Calculated properties

| formula | symmetry | system | functional | remark | result | measured |
|---|---|---|---|---|---|---|
| Ca2SF2 | P-3m1 | +4.5% shear strain between [0001] and [1-100] | HSE06 hybrid DFT | - | lowest Γ-point phonon frequency excluding acoustic modes (imaginary reported as negative) 145.2 cm⁻¹ | - |
| NaBaTeF | P4/nmm | - | N12 | without LO-TO splitting | highest-frequency Γ mode without LO–TO splitting 253 cm⁻¹ | - |
| PoO$_2$ | Fm$\bar{3}$m | - | DFT (PBEsol) | - | volume per atom 13.5 Å³/atom | volume 14.93 Å³/atom (diffraction) |
| TiAgZnCd | P4mm | - | HSE06 hybrid DFT | - | electronic density of states near the Fermi level (within about 0.2 eV) 0.535 states/eV per atom; average v$_F$ 5.076 10⁵ m/s | - |
| ZrRhAu$_2$ | P4/mmm | - | HISS | - | lowest Γ-point phonon frequency excluding acoustic modes (imaginary reported as negative) 87.48 cm⁻¹ | - |
| Cd3Zn3SeTe5 | P3m1 | +1% uniaxial strain along [0001] | PET-MAD-S 1.6+D3(BJ) (machine-learned potential) | - | volume per atom 30.3 Å³/atom | - |
| SrZn$_2$PtGe | I4mm | - | DFT (PBEsol) | - | electron-phonon resistivity at 300 K 20.0 μΩ·cm | - |
| Ba$_2$RuH$_6$ | Fm$\bar{3}$m | - | DFT (PBEsol) | - | volume per atom 13.8 Å³/atom | - |
| NaPbTlBr6 | P312 | - | r2SCAN meta-GGA | - | electron effective mass m* 0.69 m₀ | - |
| Ba3CaS4 | P4/mmm | - | r2SCAN meta-GGA | - | lowest Γ-point phonon frequency excluding acoustic modes (imaginary reported as negative) 35.33 cm⁻¹; average high-frequency dielectric constant 4.436; static refractive index n(0) averaged over directions 2.106; birefringence (n$_e$ − n$_o$) 0.002 | - |
| BaSr3H6Br2 | Cm | - | r2SCAN meta-GGA | - | enthalpy of formation -1.17 eV atom⁻¹ | - |
| Ti$_4$PdInC$_2$ | P$\bar{6}$m2 | - | DFT (PBEsol) | - | lowest Γ-point phonon frequency excluding acoustic modes (imaginary reported as negative) 58.19 cm⁻¹; basal-plane resistivity due to electron-phonon scattering at room temperature 38.64 μΩ·cm; phonon contribution to the c-axis resistivity at room temperature 146.8 μΩ·cm; total EPC strength λ 0.705; electron mean free path (EMFP) at room temperature 3.646 nm | - |
| Zr2Ir3Ga2 | R-3m | - | PET-OMat-S (machine-learned potential) | - | lowest Γ-point phonon frequency excluding acoustic modes (imaginary reported as negative) 64.54 cm⁻¹ | - |
| ordered Sr$_2$Sb$_{0.5}$As$_{0.5}$ | Cmcm | - | OFR2 | - | volume per atom 34.3 Å³/atom | - |
| CaLa$_2$Ga$_3$ | P4/mmm | - | DFT-LDA | - | enthalpy of formation -0.53 eV atom⁻¹ | - |
| Li$_5$Pd | P$\bar{6}$2m | - | r2SCAN meta-GGA | - | lowest Γ-point phonon frequency excluding acoustic modes (imaginary reported as negative) 116.1 cm⁻¹ | - |
| Mg$_3$Zr$_2$ | R$\bar{3}$m | - | r2SCAN+SOC | - | volume per atom 23.3 Å³/atom | - |
| SnMoO4 | I41md | - | DFT (PBEsol) | not the ground state | c$_{13}$ 162.0 GPa; c$_{33}$ 430.6 GPa; c$_{44}$ 95.49 GPa; largest atomic spin magnetic moment 1.152 μB; Poisson's ratio ν$_H$ in the Hill approximation 0.317; longitudinal sound speed in the polycrystalline material 7.167 km/s | - |
| Au2CuSi | P4/mmm | - | MACE-MPA-0 (machine-learned potential) | - | lowest Γ-point phonon frequency excluding acoustic modes (imaginary reported as negative) 43.16 cm⁻¹ | - |
| InVO4 | Cmcm | - | AM05 | - | volume per atom 13.8 Å³/atom | volume 13.53 Å³/atom (diffraction) |
| Y$_3$BiO | Pm$\bar{3}$m | - | r2SCAN meta-GGA | - | volume per atom 22.1 Å³/atom | - |
| B$_5$N$_4$P | I$\bar{4}$ | - | GFN1-xTB (tight binding) | - | hole effective mass (harmonic mean over directions) 0.814 m₀; VRH shear modulus G 267.5 GPa; Young's modulus (Voigt–Reuss–Hill average) 622.9 GPa; c$_{11}$ 630.4 GPa; c$_{12}$ 124.3 GPa | - |
| rocksalt CaO | - | (111) in-plane biaxial strain of -3% | DFT (PBEsol) | - | E$_{strained}$ − E$_{unstrained}$ 20.52 meV atom⁻¹; mean in-plane stress σ$_∥$ (positive = tensile) -8.096 GPa | - |
| KLaSSe | R3m | - | DFT (PBEsol) | - | lowest Γ-point phonon frequency excluding acoustic modes (imaginary reported as negative) 93.76 cm⁻¹; average high-frequency dielectric constant 5.168; average lattice thermal conductivity at room temperature 3.245 W m-1 K-1; in-plane (⊥ c) lattice thermal conductivity at room temperature 4.172 W m-1 K-1; c-axis lattice thermal conductivity at room temperature 1.391 W m-1 K-1; Tr(κ$_L$)/3 at room temperature with zero isotopic mass variance 3.281 W m-1 K-1 | - |
| SrMgScPt$_2$ | I$\bar{4}$m2 | - | LDA+SOC | - | electronic density of states near the Fermi level (within about 0.2 eV) 0.464 states/eV per atom | - |
| InAl2NAs2 | Imm2 | -0.75% biaxial strain in the (100) plane | r2SCAN+SOC | - | E$_{strained}$ − E$_{unstrained}$ 1.329 meV atom⁻¹; mean in-plane stress σ$_∥$ (positive = tensile) -1.450 GPa | - |
| GaBr$_2$I | P$\bar{1}$ | under 2 GPa pressure | HSE06+D3(BJ) | - | calculated electronic band gap 3.45 eV | - |
| SrAsH | P2$_1$/m | (010) in-plane biaxial strain of -0.8% | r2SCAN meta-GGA | without LO-TO splitting | highest-frequency Γ mode without LO–TO splitting 1995 cm⁻¹ | - |
| NaCrTiS$_4$ | Cm | under 5 GPa pressure | r2SCAN meta-GGA | without LO-TO splitting | highest-frequency Γ mode without LO–TO splitting 414 cm⁻¹ | - |
| 4H hexagonal Ag | - | +2% biaxial strain in (0001), no Poisson relaxation | DFT (PBEsol) | - | electronic density of states near the Fermi level (within about 0.2 eV) 0.279 states/eV per atom; average v$_F$ 13.41 10⁵ m/s; mean in-plane stress σ$_∥$ (positive = tensile) 4.692 GPa | - |
| Ba$_3$MgC$_4$N$_8$ | R$\bar{3}$m | - | TM | - | volume per atom 17.3 Å³/atom | - |
| MgAs$_2$O$_6$ | C2/m | - | DFT (PBEsol) | doubtful: two programs disagree under PBEsol | static dielectric constant κ 19.4 | - |